NiTeSe [P21/c] by derived from a Pourbaix diagram (r²SCAN, with tabulated energies of ions and oxides) → largest driving force per Ni atom to decompose in water at pH 0 from −0.2 to 0.2 V 0.51 eV